LDA run on rhombohedral barium lanthanum ruthenium oxide Ba2LaRuO6 (space group R-3), (0001) plane strained biaxially by -0.75% (remark: not the ground state) finished: highest spin magnetic moment among all atomic sites = 1.840 μ_B; vs lab value: unstrained Ba2LaRuO6 (P-1): ordered moment = 1.96 μB (powder, for Ru, neutron diffraction)
PBEsol run on cubic Ta-Mn-Ru compound TaMn4Ru (space group F-43m) finished: V/N = 12 Å^3/atom
r2SCAN run on η-AuSn4 (space group Ccce), +1.6% [001] uniaxial strain, lateral dimensions fixed finished: average DOS within approximately ±0.2 eV of the Fermi level = 0.411 states/eV per atom, strain energy = 2.125 meV per atom, tension-positive uniaxial stress = 1.559 GPa
r2SCAN run on tetragonal V-Cu-Pd compound V2CuPd5 (space group I4/mmm) finished: formation enthalpy = -0.2 eV atom⁻¹
HSE12 run on cubic Li-Ru-In compound Li2RuIn (space group F-43m) finished: elastic modulus C44 = 50.97 GPa, Hill-averaged Poisson ratio = 0.346
LDA run on monoclinic AgNCO (space group P2_1/m) (remark: without LO-TO splitting) finished: highest Γ-point phonon frequency = 2278 cm^-1; vs lab value: highest zone-centre phonon = 2152 cm⁻¹ (powder, FT-IR absorption)
HSE12s run on orthorhombic Co-Cu-Pd compound Co9CuPd2 (space group Immm) (remark: doubtful: the cell isn't fully relaxed) finished: V/N = 13 Å^3/atom
HSE06 run on orthorhombic zinc germanium diarsenide (ZnGeAs2) (space group Pna2_1) finished: V/N = 23 Å^3/atom; vs lab value: ZnGeAs2 (I-42d): volume = 22.40 Å³/atom (diffraction)
SG4 run on tetragonal ScB4N5 (space group I-4m2) finished: average DOS within approximately ±0.2 eV of the Fermi level = 0.218 states/eV per atom
r²SCAN+D3(BJ) run on trigonal cesium potassium sodium arsenide CsKNaAs (space group P-3m1) finished: theoretical min. direct gap = 0.580 eV
PBEsol+DMFT run on L10 CrPt finished: long-time d-shell moment in the paramagnet (maximum over sites) = 3.553 μ_B, instantaneous d-shell moment (maximum over sites) = 3.789 μ_B
r2SCAN run on cubic perovskite BaNbO3 (space group Pm-3m), at 15 GPa finished: unit cell dimension a = 4.005 Å, density = 7.191 g/cc, mean nearest-neighbour distance = 2.168 Å, shortest bond length from O to its first coordination sphere = 2.003 Å, maximum distance from O to its first-shell neighbors = 2.003 Å, dilatation ΔV/V = -6.728 %; vs lab value: BaNbO3 (perovskite, Pm-3m) at ambient pressure: a = 4.085 Å (first of two samples, powder diffraction)
r2SCAN run on orthorhombic barium strontium sulfide Ba2SrS3 (space group Immm) (remark: doubtful) finished: electron effective mass = 0.44 m0
AM05 run on NiAs-type niobium(II) sulfide, (10-10) plane strained biaxially by +3% (remark: without LO-TO splitting) finished: highest Γ-point phonon frequency = 369 cm^-1
LDA run on orthorhombic vanadium molybdenum tantalum sulfide VMo2TaS8 (space group Pmm2), [010]–[100] shear strain: +1.5% finished: average DOS within approximately ±0.4 eV of the Fermi level = 0.532 states/eV per atom
WC run on orthorhombic GeSi5 (space group Imm2), under uniaxial strain of +2% in the [001] direction finished: theoretical bandgap energy = 0.3 eV
HSE06 run on CaMg3Sb2N6 (space group P1) finished: theoretical bandgap energy = 2.7 eV
HSE12+SOC run on trigonal AcScSeO6 (space group P312), lattice fixed to that of AcScTeO6 finished: theoretical bandgap energy = 4.2 eV
MACE-MPA-0 (machine-learned potential) run on hexagonal Zr3C2S (space group P6_3/mmc) finished: V/N = 15 Å^3/atom
r2SCAN run on tetragonal cesium rubidium manganese oxide CsRb2MnO4 (space group I-4) finished: highest spin magnetic moment among all atomic sites = 1.566 μ_B
PET-OMAD-S (machine-learned potential) run on ZrGaGe2 (space group I4/mmm) finished: formation enthalpy = -0.4 eV atom⁻¹
r²SCAN+D3(BJ) run on PH4Br (space group P4/nmm), +4.5% shear strain between [100] and [001] (remark: without LO-TO splitting) finished: highest Γ-point phonon frequency = 2482 cm^-1
r2SCAN run on Na3VO4 (space group P-43m) (remark: doubtful) finished: hole effective mass (harmonic mean over directions) = 6.843 m0
r2SCAN run on Ti2ZnAl3 (space group P63/mmc), on the lattice of Sc2ZnAl3 finished: mean nearest-neighbour distance = 2.754 Å, average distance from the Ti site to its 16 nearest neighbors = 3.142 Å